cubic NaClO3 | r2SCAN+rVV10 | isotropic shear modulus: 16.8 GPa | isotropic Young's modulus: 43.5 GPa | isotropic Poisson's ratio: 0.291 | elastic constant C11: 66.1 GPa | elastic constant C12: 18.9 GPa | elastic constant C13: 18.9 GPa [observed: shear modulus 13.8 GPa (cubic, 298 K, Hill average of single-crystal constants, ultrasonic pulse), Poisson's ratio 0.271 (cubic, 298 K, Hill average of single-crystal constants, ultrasonic pulse), C11 49.6 GPa (cubic), C12 13.9 GPa (single crystal, 299 K)]
delafossite PdCrO2 | vdW-DF-cx | isotropic shear modulus: 63.1 GPa | isotropic Young's modulus: 170 GPa | isotropic Poisson's ratio: 0.344 | elastic constant C11: 220 GPa | elastic constant C12: 104 GPa | elastic constant C13: 154 GPa
yttrium aluminum garnet (Y3Al5O12) | RPBE | isotropic shear modulus: 97.8 GPa | isotropic Young's modulus: 243 GPa | isotropic Poisson's ratio: 0.242 | elastic constant C11: 280 GPa | elastic constant C12: 95.0 GPa | elastic constant C13: 95.0 GPa [observed: shear modulus 113 GPa, Young's modulus 280 GPa (garnet, single crystal, average from measured elastic constants, Brillouin scattering), Poisson's ratio 0.25 (garnet, single crystal, laser rod material), C11 333.2 GPa (ultrasonic velocities), C12 110.7 GPa (garnet, single crystal, 298 K)]
FeV2O4 (Fd-3m) | HSE06+D3 (remark: D3 may have made this false) | isotropic shear modulus: 45.2 GPa | isotropic Young's modulus: 125 GPa | isotropic Poisson's ratio: 0.385
Bi2MnTe4 (R-3m) | vdW-DF3-opt2 | isotropic shear modulus: 19.7 GPa | isotropic Young's modulus: 49.7 GPa | isotropic Poisson's ratio: 0.263 | elastic constant C11: 67.3 GPa | elastic constant C12: 22.8 GPa | elastic constant C13: 24.4 GPa
ThO2 (Fm-3m) | LAK | isotropic shear modulus: 87.4 GPa | isotropic Young's modulus: 227 GPa | isotropic Poisson's ratio: 0.300 | elastic constant C11: 358 GPa | elastic constant C12: 104 GPa | elastic constant C13: 104 GPa [observed: shear modulus 98.07 GPa (ceramic, 303 K, porosity 1.7%, density 9530 kg/m3), Young's modulus 229 GPa (ceramic), Poisson's ratio 0.275 (ceramic, density 9.722 g/cm3), C11 367 GPa (cubic, single crystal, 298 K), C12 106 GPa (cubic, single crystal, 298 K)]
LiIn (Fd-3m) | r2SCANh | isotropic shear modulus: 23.0 GPa | isotropic Young's modulus: 58.3 GPa | isotropic Poisson's ratio: 0.269 | elastic constant C11: 54.2 GPa | elastic constant C12: 36.0 GPa | elastic constant C13: 36.0 GPa [observed: C11 55.89 GPa (single crystal, 293 K, ultrasonic), C12 41.69 GPa (single crystal, 293 K, ultrasonic)]
mullite-type BiMn2O5 | r2SCAN+U | isotropic shear modulus: 72.0 GPa | isotropic Young's modulus: 185 GPa | isotropic Poisson's ratio: 0.287 | elastic constant C11: 159 GPa | elastic constant C12: 105 GPa | elastic constant C13: 91.1 GPa
CsCl-type LaAg (Pm-3m) | r2SCAN | isotropic shear modulus: 18.0 GPa | isotropic Young's modulus: 48.6 GPa | isotropic Poisson's ratio: 0.354 | elastic constant C11: 72.8 GPa | elastic constant C12: 46.7 GPa | elastic constant C13: 46.7 GPa [observed: C11 60.3 GPa (270 K, elastic constant measurement), C12 43.2 GPa (270 K, elastic constant measurement)]
Li2B4O7 (I41cd) | PBE | isotropic shear modulus: 41.2 GPa | isotropic Young's modulus: 91.9 GPa | isotropic Poisson's ratio: 0.115 | elastic constant C11: 120 GPa | elastic constant C12: 9.0 GPa | elastic constant C13: 24.7 GPa [observed: C11 130.9 GPa (tetragonal), C12 3.57 GPa (tetragonal (4mm), single crystal), C13 30 GPa (single crystal)]
spinel ZnFe2O4 (Fd-3m) | RPBE | isotropic shear modulus: 57.3 GPa | isotropic Young's modulus: 152 GPa | isotropic Poisson's ratio: 0.323 | elastic constant C11: 194 GPa | elastic constant C12: 118 GPa | elastic constant C13: 118 GPa [observed: shear modulus 62.5 GPa (single crystal, Hill average of ultrasonic elastic constants of Watanabe et al.), C11 233.8 GPa (single crystal, 0 K, ultrasound velocity), C12 148.4 GPa (ultrasonic phase comparison)]
beta-brass (CuZn) | BLYP | isotropic shear modulus: 19.8 GPa | isotropic Young's modulus: 55.5 GPa | isotropic Poisson's ratio: 0.399 | elastic constant C11: 93.6 GPa | elastic constant C12: 90.7 GPa | elastic constant C13: 90.7 GPa [observed: shear modulus 36.9 GPa (298 K, Hill average of single-crystal elastic constants, ultrasonic), Poisson's ratio 0.356 (298 K, adiabatic, Hill average of single-crystal elastic constants, ultrasonic), C11 129.1 GPa (bcc, single crystal, ordered), C12 109.7 GPa (single crystal); CuZn (bcc): Young's modulus 98.067 GPa (polycrystal)]